Computed values

r2SCAN+rVV10 gives WMo2O8 (P-3m1, No. 164) a unit cell dimension a of 5.637 Å, a cell length c of 6.022 Å, a density of 5.047 g/cc, an average nearest-neighbor distance of 1.787 Å, a shortest O nearest-neighbour distance of 1.712 Å and a largest O–ligand distance in the first coordination shell of 1.925 Å.
DFT (PBEsol) gives BaScPt2Zn (I-4m2, No. 119) (remark: without LO-TO splitting) a top zone-centre optical mode of 247 cm^-1.
DFT-LDA gives Sr2AlFeO6 (Fm-3m, No. 225) (remark: not the ground state) a density of electronic states g(E) within roughly 0.4 eV on either side of the Fermi level of 0.243 states/eV per atom, a degree of spin polarisation around EF of -53.76 % and a largest local spin magnetic moment μ_spin of 2.087 Bohr magnetons.
DFT-LDA gives HfW2VC4 (I4/mmm, No. 139) (remark: doubtful: it includes the strain energy of another functional's geometry) a formation energy from the elements of -0.28 eV per atom.
r2SCAN meta-GGA gives Cd2Hg3Te5 (R3m) (-1% biaxial strain in the (0001) plane) (remark: doubtful: the gap is so narrow that the bands may be crossed or inverted) a computed Eg (direct) of 0.036 eV.
PET-OMAD-S+D3(BJ) (machine-learned potential) predicts that Ga2AlNP2 (Imm2, No. 44) (remark: without LO-TO splitting) has a top zone-centre optical mode of 551 cm^-1.
HSE06 hybrid DFT predicts that P-Ti3AlC (+1.2% (001) biaxial strain) (remark: without LO-TO splitting) has a top zone-centre optical mode of 730 cm^-1.
PET-OMat-S (machine-learned potential) predicts that ScZr4TiSi4 (P4/m, No. 83) has an incompressibility of 123 GPa.
MACE-MPA-0 (machine-learned potential) predicts that Sc3Te2Se (P-3m1, No. 164) (under uniaxial strain of -4.5% in the [0001] direction) (remark: without LO-TO splitting) has a top zone-centre optical mode of 197 cm^-1.
SCAN+rVV10 predicts that VW7 (P4/mmm, No. 123) has a density of electronic states g(E) within roughly 0.2 eV on either side of the Fermi level of 0.365 states/eV per atom.
r2SCAN meta-GGA gives CdNiOS (P4/nmm, No. 129) a formation energy from the elements of -0.67 eV per atom.
HSE06 hybrid DFT predicts that VMoAs2 (P-3m1, No. 164) has an elastic modulus C13 of 145.5 GPa, an elastic modulus C33 of 397.7 GPa, an elastic modulus C44 of 208.4 GPa, an isotropic Poisson ratio (VRH) of 0.231, a polycrystalline longitudinal elastic wave velocity vl of 6.600 km s⁻¹ and an isotropic aggregate VS of 3.905 km s⁻¹.
DFT (PBEsol) gives YAgNiB2C (I-4m2, No. 119) a resistivity ρ at 300 K of 36.1 micro-ohm cm.
r2SCAN meta-GGA gives Zr3Ti2Zn (P4/mmm, No. 123) a formation energy from the elements of -0.04 eV per atom.
r2SCAN meta-GGA gives TiNi2Sn (Fm-3m) a formation energy from the elements of -0.43 eV per atom. As measured, it has a formation enthalpy of -187 kJ/mol (298 K, direct reaction calorimetry).
r2SCAN meta-GGA predicts that WMoRu5Ir (Amm2) has a resistivity ρ at 300 K of 18.8 micro-ohm cm.
r2SCAN meta-GGA predicts that AlGaSb2O8 (P2) (-1% biaxial strain in the (001) plane) has a total energy per atom referenced to zero strain of 2.610 meV/atom and a mean biaxial stress (tension positive) of -4.138 GPa.
PBEsol+SOC gives Rh4NiAu (P4/mmm) a computed bandgap of 0.00 eV.
DFT (PBEsol) predicts that Ba2CuAu (P63/mmc) (-1.5% uniaxial strain along [1-100]) (remark: without LO-TO splitting) has a top zone-centre optical mode of 154 cm^-1.
LAK predicts that Ba3CoN2O (P4/mmm, No. 123) has a net spin moment of 0.43 Bohr magnetons per atom.
DFT (PBEsol) predicts that ScGaAl2N4 (P3m1, No. 156) (under 3 GPa) has a computed bandgap of 2.90 eV.
r2SCAN meta-GGA gives HgSnS2 (R-3m, No. 166) a lowest zone-centre optic mode frequency (negative when imaginary) of -63.07 cm^-1.
HSE06 hybrid DFT gives MoWS6 (P4/n) a volume of 26.7 Å³/atom.
r2SCAN meta-GGA gives HgSnF6 (R-3, No. 148) a computed bandgap of 3.17 eV.